* AuIn2Ir11Sc2 (I4/mmm): PET-OMat-S (machine-learned potential) compression modulus 218 GPa
* TaNi2Mo8 (C2/m): SevenNet-l3i5 (machine-learned potential) compression modulus 228 GPa
* Lu3TiSn2N2 (P3m1): r²SCAN compression modulus 118 GPa
* ordered Si0.5Sn0.5 (P63mc): MACE-MPA-0 (machine-learned potential) compression modulus 69 GPa
* beta-SeSn: rev-vdW-DF2 compression modulus 36 GPa; vs experimental value: SeSn (alpha-SeSn, GeS type, orthorhombic Pnma): bulk modulus = 31.1 GPa (synchrotron powder XRD in DAC)
* Cu2PdY4Zn (R-3m): PBEsol compression modulus 80 GPa
* YTaS4 (P2/m): HSE06+D3(BJ) compression modulus 44 GPa
* I6LaNaTl2 (R3): PBEsol compression modulus 14 GPa